Calculated properties

Compound	Space group	experimental value	Functional	Remark	Volume [Å^3/atom]
hcp rhenium	P63/mmc, #194	volume 14.71 Å³/atom (diffraction)	PBE+D3	-	14.7
thallium arsenic selenide (Tl3AsSe3)	R3m, #160	volume 28.50 Å³/atom (diffraction)	DFT (PBE)	-	31.4
zirconium dodecaboride (ZrB12)	Fm-3m, #225	volume 7.81 Å³/atom (140 K, diffraction)	PBE0	-	7.7
copper (Cu)	Fm-3m, #225	volume 11.49 Å³/atom (180 K, diffraction)	r2SCAN, at 300 K with vibrations	-	11.6
defect chalcopyrite mercury gallium sulfide	I-4, #82	volume 22.21 Å³/atom (diffraction)	HSE06 hybrid DFT	-	23.1
vanadyl molybdate (VMoO5)	P4/n, #85	volume 13.30 Å³/atom (diffraction)	rVV10	-	13.5
rock-salt lanthanum monophosphide	Fm-3m, #225	volume 27.34 Å³/atom (diffraction)	HSE06 hybrid DFT	-	27.7
palladium monoselenide (PdSe)	P42/mbc, #135	volume 19.50 Å³/atom (153 K, diffraction)	rev-vdW-DF2	-	20.2
NaIn(TeO3)2	Pbca, #61	volume 14.96 Å³/atom (298 K, diffraction)	r2SCAN meta-GGA	-	15.1
terbium scandate (TbScO3)	Pnma, #62	volume 12.39 Å³/atom (diffraction)	HSE06+D3	-	12.0
1T-HfTe2	P-3m1	-	revPBE	it relaxed far from the starting structure	46.7
Pd3Si	Pnma, #62	-	rev-vdW-DF2	-	14.6
hexagonal Laves phase zirconium dialuminide	-	-	PBE+D3	-	17.1
CaTi2O4-type magnesium chromite	-	MgCr2O4 (Fd-3m): volume 10.32 Å³/atom (293 K, diffraction)	rVV10	-	9.6
CuCd(SeO3)2	P21/c, #14	volume 14.13 Å³/atom (293 K, diffraction)	HSEsol	-	13.9
m-lithium zirconium oxide	-	-	rev-vdW-DF2	-	10.2
caesium manganese bromide (CsMnBr3)	P63/mmc, #194	volume 32.76 Å³/atom (diffraction)	vdW-DF2	-	35.0
Swarts reagent (SbF3)	Ama2, #40	volume 16.76 Å³/atom (diffraction)	LAK	-	16.1
Ir2S3	Pbcn	-	DFT (PBEsol)	-	15.4
gadolinium monoarsenide (GdAs)	Fm-3m, #225	volume 25.08 Å³/atom (diffraction)	r2SCAN+D4	-	25.3
CuAs2O4	P42/mbc	volume 14.65 Å³/atom (diffraction)	rVV10	-	15.4
elemental thallium (Tl)	P63/mmc, #194	volume 28.57 Å³/atom (297 K, diffraction)	HSE06+D3	-	27.7
wakefieldite-(Nd) (neodymium orthovanadate)	-	volume 14.39 Å³/atom (diffraction)	revPBE	-	15.2
Bi12GeO20	I23, #197	volume 15.82 Å³/atom (diffraction)	revPBE+D3	-	15.9